First-principles data

| Formula | Symmetry | Case | Functional | Remark | Result | measured |
|---|---|---|---|---|---|---|
| Zn₄HgAs₃ | P4/mmm | - | PET-OMAD-S (machine-learned potential) | without LO-TO splitting | highest zone-center phonon 203 cm⁻¹ | - |
| Hf3ZrO8 | P-4m2 | -1% biaxial strain in the (100) plane | DFT-PBE | doubtful | hole mass (harmonic mean over directions) 1.223 m_e | - |
| NiS | Cmc2₁ | - | DFT-PBE | - | density 4.684 g/cm³; mean distance to the nearest neighbour 2.186 Å; lattice constant a 3.489 Å; lattice constant b 6.059 Å; lattice constant c 6.088 Å; mean distance from the Ni site to its 4 nearest neighbours 2.190 Å | NiS (γ (millerite), R3m): density 5.34 g/cm³ (303 K, pycnometry in xylene) |
| AlB₃N₄ | Pmm2 | - | PBE+D3(BJ) | - | volume 10.3 Å³ per atom | - |
| Al₂NaKTe₄ | I422 | ε_[001] = +1.5%, uniaxial | DFT-PBEsol | - | mean transverse strain -0.275 % | - |
| HfAgS₂ | R3m | - | DFT (r2SCAN) | - | formation energy -1.10 eV per atom | - |
| TaSiC2 | P3m1 | - | DFT-PBEsol | - | density 7.998 g/cm³; mean distance to the nearest neighbour 1.963 Å; lattice constant a 3.197 Å; lattice constant c 10.93 Å; mean distance from the Ta site to its 4 nearest neighbours 2.061 Å | - |
| Hg₂Ag₃Eu | Cmmm | - | LDA (VWN) | - | computed band gap 0.00 eV | - |
| WTaTe₄ | P-6m2 | [1-100]–[0001] shear strain: +2.25% | DFT-PBEsol | - | computed band gap 0.00 eV | - |
| In₂Pd₃ | R-3m | - | PET-OMat-S (machine-learned potential) | - | elastic constant C11 179.6 GPa; elastic constant C12 96.60 GPa; elastic constant C13 65.64 GPa; elastic constant C33 108.6 GPa; elastic constant C44 9.62 GPa | - |
| Al₅InP₂As₄ | Pmm2 | - | GFN1-xTB (tight binding) | without LO-TO splitting | highest zone-center phonon 404 cm⁻¹ | - |
| InGa₅N₆ | P3m1 | +1% biaxial strain in (0001), no Poisson relaxation | GFN1-xTB (tight binding) | - | energy relative to the unstrained cell 1.846 meV/atom; mean in-plane stress, positive in tension 2.127 GPa | - |
| Be₂C | Fm-3m | - | DFT (LDA) | - | volume 6.5 Å³ per atom | volume 6.77 Å³/atom (diffraction) |
| ZnK₄AsP | R3m | - | DFT (r2SCAN) | - | electron effective mass 0.28 electron masses | - |
| CaCu5-type Ni₅La | - | at 16 GPa | DFT-PBEsol | - | change in volume -8.160 % | - |
| cubic K₂TeCl₆ | - | - | hybrid DFT (HSE06) | - | computed band gap 3.28 eV | - |
| PtWTa₂Si₄ | Pm | - | DFT-PBE | - | shortest distance from W to its first shell of neighbours 2.467 Å; longest distance from W to its first shell of neighbours 2.624 Å | - |
| cubic perovskite CoLaO₃ | - | - | PW91 | doubtful | largest spin moment on one atom 1.403 μB | - |
| CrSBr | Pmmn | ferromagnetic (110) sheets with alternating magnetization | optB88-vdW | - | volume 21.6 Å³ per atom | - |
| MoRe₃O₁₂ | P4/mmm | - | DFT (LDA) | doubtful: it includes the strain energy of another functional's geometry | formation energy -2.12 eV per atom | - |
| gamma-AgMgSb | - | +2.4% biaxial strain in (001), no Poisson relaxation | DFT-PBEsol | - | density of states within about 0.2 eV of the Fermi level 0.177 states/eV per atom; mean Fermi velocity 7.114 10⁵ m/s; energy relative to the unstrained cell 10.94 meV/atom; mean in-plane stress, positive in tension 3.014 GPa | - |
| BaGeF₆ | R-3m | +0.8% equibiaxial strain in (0001) | WC | - | computed smallest direct gap 5.330 eV | - |
| Hf₂Pb₂N₃F₃ | Pmmm | at 12 GPa | PET-OMat-S (machine-learned potential) | - | volume 13.9 Å³ per atom | - |
| BaSr2Sn3O9 | P4/mmm | +3% biaxial strain in the (001) plane | MACE-MPA-0 (machine-learned potential) | - | volume 14.8 Å³ per atom | - |